According to GGA-PBEsol, silica (#139) has a formation energy of -2.9 eV/atom. Experimentally, SiO2 (α) has a formation enthalpy of -910.7 kJ/mol (single crystal, 298.15 K, calorimetry). At the GGA-PBEsol level, an ultrathin sheet of GeSb2SeTe3 (uniaxial strain of +1.2% in the sheet plane, transverse to the shortest primitive vector) shows a mean distance to the nearest neighbour of 2.897 Å, a height between the outermost atoms of 10.79 Å, a shortest distance from Se to its first shell of neighbours of 2.641 Å, a longest distance from Se to its first shell of neighbours of 2.671 Å and a transverse strain in the plane of -0.316 %. At the PET-OMAD-S (machine-learned potential) level, NbWC (#156) (uniaxial strain ε = -1% along [11-20]) shows an energy relative to the unstrained cell of 1.297 meV/atom and a uniaxial stress, positive in tension of -3.144 GPa. According to GGA-PBE, rubidium cadmium fluoride (#221) ((110) biaxial strain, ε = -0.75%) (remark: doubtful) has a hole mass (harmonic mean over directions) of 0.990 m_e. According to GLLB-SC, ordered Ga0.8Al0.2P (#44) ((001) biaxial strain, ε = -3.6%) (remark: doubtful: differences from other cells or methods may come from unequal k-meshes, smearings or other settings) has an electron effective mass of 0.31 m_e. At the PBE+D3 level, Mg5ZnSe6 (#123) shows a formation energy of -1.2 eV/atom. At the GGA-PBE level, a sheet of BP shows an ionization potential of 5.1 eV. According to DFT-LDA, ordered Si0.5Sn0.5 (#186) ((0001) biaxial strain, ε = +1%) (remark: without LO-TO splitting) has a highest zone-center phonon of 345 cm-1. At the rev-vdW-DF2 level, ordered PbSi1.5Ge2.5 (#119) shows a volume of 26 Å³/atom. According to rev-vdW-DF2, ordered Mg0.5Zn0.5O (#12) ([010] axis strained by +3%, remaining dimensions unchanged) has a theoretical smallest direct gap of 1.746 eV. Experimentally, Mg0.5Zn0.5O (alloy, P63mc) has a band gap of 4.5 eV (film). According to GGA-PBEsol, La2ScRuO6 (#123) (remark: doubtful) has a spin polarisation near the Fermi level of -22.61 % and a largest spin moment on one atom of 0.515 μB. At the MACE-MPA-0 (machine-learned potential) level, Sr3GeTe (#156) shows a bulk modulus of 28 GPa. According to GGA-PBE, RhCo (#166) ((0001) biaxial strain, ε = +1.5%) has a magnetic moment of 1.2 μB/atom. At the GGA-PBEsol level, diniobium carbide (#164) shows a density of 7.939 g/cm³, a mean distance to the nearest neighbour of 2.180 Å, a lattice constant a of 3.108 Å, a lattice constant c of 4.946 Å and a mean distance from the Nb site to its 3 nearest neighbours of 2.180 Å. In the lab, Nb2C (P-3m1) shows a density of 7.85 g/cm³ (Mo2C type, x-ray) and a = 3.128, c = 4.974 Å (Mo2C type, pseudohexagonal). According to GGA-PBE, Ta3Si5 (P4/mmm) (on the lattice of Ta3Ge5) has a density of states within about 0.2 eV of the Fermi level of 0.791 states/eV per atom. At the GGA-PBEsol level, an ultrathin sheet of molybdenum diselenide (in-plane ε_xx = ε_yy = -1.5%) shows an energy relative to the unstrained cell of 6.907 meV/atom and a mean in-plane stress, positive in tension of -2.302 N/m. According to PBE+D3(BJ), Li5SbO (#216) (keeping the Li5BiO lattice) has an electron effective mass of 0.10 m_e. At the rVV10 level, HfPtS4 (#10) (remark: without LO-TO splitting) shows a highest zone-center phonon of 332 cm-1. At the GGA-PBEsol level, Fe4Co3Pd (#229) (keeping the Fe4Co3Ni lattice) shows a density of states within about 0.2 eV of the Fermi level of 1.036 states/eV per atom, a spin polarisation near the Fermi level of -71.36 %, a shear modulus (Hill average) of 57.60 GPa, a Young's modulus (Hill average) of 161.5 GPa, an elastic constant C11 of 282.4 GPa and an elastic constant C12 of 269.5 GPa. According to PBE+D3(BJ), ordered VW0.5Mo0.5S4 (#187) ((0001) biaxial strain, ε = -3%) has a lattice constant a of 3.050 Å, a lattice constant c of 23.92 Å, a density of 5.498 g/cm³, a mean distance to the nearest neighbour of 2.350 Å, a shortest distance from W to its first shell of neighbours of 2.388 Å and a longest distance from W to its first shell of neighbours of 2.388 Å. According to PBEsol+D3, ordered Mg0.5Cd0.5SnO3 (#146) ((0001) biaxial strain, ε = +0.5%) has a hole mass (harmonic mean over directions) of 2.160 m_e. According to PET-MAD-S 1.6 (machine-learned potential), ZnHgSeTe (Pmm2) has a bulk modulus of 48 GPa. At the GGA-PBEsol level, PdPtTe2 (Pmmm) (+3% uniaxial strain along [001], other dimensions held) shows a mean distance to the nearest neighbour of 2.636 Å, a shortest distance from Pd to its first shell of neighbours of 2.653 Å and a longest distance from Pd to its first shell of neighbours of 2.653 Å. At the GGA-PBEsol level, HfPdSi2 (Pmma) shows a density of states within about 0.2 eV of the Fermi level of 0.487 states/eV per atom.